| Formula | Symmetry | System | Theory | Workfunction [eV] | experiment |
|---|---|---|---|---|---|
| GaSbPo$_2$ | R$\bar{3}$m | (01$\bar{1}$5) face | r2SCAN+D4 | 4.09 | - |
| Nb$_4$CrC$_4$ | I4/m | (130) face, spin-unpolarized | GGA-PBEsol | 3.87 | - |
| 1T-NiTe$_2$ | P$\bar{3}$m1 | (0001) face, spin-unpolarized | r2SCAN+rVV10 | 4.72 | work function = 4.5 eV (single crystal, (0001) face, 300 K, low-energy cutoff in two-photon photoemission) |
| Bi$_2$SnSb$_2$Se$_4$ | P$\bar{3}$m1 | (01$\bar{1}$3) face | r2SCAN+rVV10 | 4.30 | - |